Calculated properties

Pt-Co-Ni compound PtCoNi6 (P4/mmm); r²SCAN; N(E) within ~0.2 eV of EF 1.074 states/eV per atom; spin polarization around the Fermi energy -71.52 %; maximum local spin moment 2.106 μB
LaRh3Si2 (lanthanum rhodium silicide) (P6/mmm); PBEsol (remark: doubtful); N(E) within ~0.2 eV of EF 0.249 states/eV per atom
AuIn2Sn2Sb (gold indium tin antimonide) (R3m), +2.4% biaxial strain in the (0001) plane, other dimensions held; TPSS; N(E) within ~0.2 eV of EF 0.434 states/eV per atom
LaIr3Ge2 (P6/mmm), +3% uniaxial strain along [1-100]; PBEsol; N(E) within ~0.2 eV of EF 0.314 states/eV per atom; E(ε) − E(0) 12.68 meV/atom; tension-positive uniaxial stress 7.570 GPa
Fe-Pt compound FePt (Pm-3m); revTPSS (remark: not the ground state); N(E) within ~0.2 eV of EF 1.208 states/eV per atom; mean Fermi velocity ⟨vF⟩ 3.467 10⁵ m/s; spin polarization around the Fermi energy -77.69 %; maximum local spin moment 3.015 μB; vs experimental value: FePt (P4/mmm): ordered moment = 2.8 μB (for Fe)
MoSi2-type Hf2Cu; PBEsol; N(E) within ~0.2 eV of EF 0.499 states/eV per atom; mean Fermi velocity ⟨vF⟩ 4.096 10⁵ m/s; direction-averaged Drude plasma frequency 3.724 eV; ωp (basal plane) 3.896 eV; Drude ħω_p (c-axis component) 3.354 eV; directionally averaged resistivity–mean free path product 17.13 10⁻¹⁶ Ω m²
Ca-Ga-Al compound CaGa2Al2 (Imm2), on the lattice of SrGa2Al2; PBEsol+D3(BJ); N(E) within ~0.2 eV of EF 0.254 states/eV per atom
W-Ta-Ir-Pt compound WTaIrPt (Pmm2); PW91; N(E) within ~0.2 eV of EF 0.682 states/eV per atom; mean Fermi velocity ⟨vF⟩ 4.150 10⁵ m/s